Simulation summary

## BaLu2O4 [Fd-3m]
GGA-PBEsol results
average volume per atom: 16.5 Å³/atom

## MnPd2In [Fm-3m]
MACE-MPA-0 (machine-learned potential) results
average volume per atom: 16.5 Å³/atom

## MgZr2 [#139]
HSE06 results
average volume per atom: 23.5 Å³/atom

## In2Al2As3N [Amm2]
r²SCAN results
average volume per atom: 21.8 Å³/atom

## SrBeSi2As4 [I-4]
r2SCAN+rVV10 results
average volume per atom: 22.3 Å³/atom

## CuAgHf2 [#123]
GGA-PBEsol results
average volume per atom: 17.5 Å³/atom

## MgTiNi4 [F-43m]
MACE-MPA-0 (machine-learned potential) results
average volume per atom: 12.7 Å³/atom

## AlTi4O2S [#187]
MACE-MPA-0 (machine-learned potential) results
remark: doubtful: it relaxed to a cell whose proportions differ from the given one's by over 8%
average volume per atom: 12.7 Å³/atom

## In2AlAsSb2 [P3m1]
LC-ωPBE results
average volume per atom: 29.2 Å³/atom

## PdSbAs [#31], -0.8% biaxial strain in the (001) plane
r2SCAN-L results
average volume per atom: 21.5 Å³/atom

## Rh5Mg [#155], at 6 GPa
r2SCAN+D3(BJ) results
average volume per atom: 13.5 Å³/atom

## NbTaGe [#107]
SOGGA results
average volume per atom: 16.6 Å³/atom

## GaAl3P3As [Pm]
LDA results
average volume per atom: 20.5 Å³/atom

## CoZnB [#129]
PET-OMat-S (machine-learned potential) results
average volume per atom: 10.5 Å³/atom

## Al2Ga2P3N [#160]
PET-OMat-S (machine-learned potential) results
average volume per atom: 18.2 Å³/atom

## Au2CdSiS4 [Pmn21]
PET-MAD-S 1.6 (machine-learned potential) results
average volume per atom: 22.5 Å³/atom

## TiVSi2C4 [#156]
GGA-PBEsol results
average volume per atom: 11.2 Å³/atom

## AlGa3N4 [Cm]
GGA-PBEsol results
average volume per atom: 11.1 Å³/atom

## B4N2PAs [#156]
r²SCAN results
average volume per atom: 9.3 Å³/atom

## TiPtSe3Te [P3m1]
HSE06+D3(BJ) results
average volume per atom: 21.3 Å³/atom

## Sc3K3Se2STe3 [#8]
LDA results
average volume per atom: 26.3 Å³/atom

## V4IrAu [P4/mmm]
TM results
remark: doubtful: the cell isn't fully relaxed
average volume per atom: 14.1 Å³/atom

## zinc-blende indium monophosphide [#216]
rMS-RPBEl results
average volume per atom: 26.3 Å³/atom
experiment: volume 25.03 Å³/atom (diffraction)

## AgAl4 [R-3m], +2% uniaxial strain along [11-20]
HSEsol results
average volume per atom: 16.4 Å³/atom